DFT results

K2AgVSe4 (space group Fddd), -3% biaxial strain in the (001) plane by DFT-PBEsol => average volume per atom 26.7 A^3/atom [expt.: unstrained K2AgVSe4 (Fddd): volume 28.67 Å³/atom (diffraction)]
Ge3 Si1 (space group P3m1) by DFT-PBE => lattice parameter a 4.012 Å, unit-cell parameter c 13.17 Å, density 4.450 g/cm³, average nearest-neighbour interatomic distance 2.451 Å
Li2 Nb1 O6 Ta1 (space group Fm-3m) by MACE-MPA-0 (machine-learned potential) (remark: without LO-TO splitting) => highest optical phonon frequency at Γ 957 1/cm
C1 Ge1 Sn2 (space group P-4m2) by PBE+D3(BJ)+SOC => density of states N(E) averaged over approximately E_F ± 0.2 eV 0.167 states/eV per atom, mean magnitude of the group velocity on the Fermi surface 3.631 10⁵ m/s
Cd1 Mg2 Pb1 (space group F-43m) by DFT-PBEsol => average volume per atom 23.9 A^3/atom
Eu2SiO4 (space group P21/c) by PBE+U => magnetic moment per atom 2.00 μ_B/atom [expt.: Eu2SiO4 (orthorhombic, Pnma): saturation moment per atom 1.86 μB (single crystal, 0 K)]
Ge1 O6 Ti2 (space group C222) by DFT-r2SCAN => harmonic average of the effective mass of holes over crystal directions 2.333 mₑ
Pb1 Te2 Zn1 (space group R3m) by MACE-MPA-0 (machine-learned potential) => average volume per atom 37.7 A^3/atom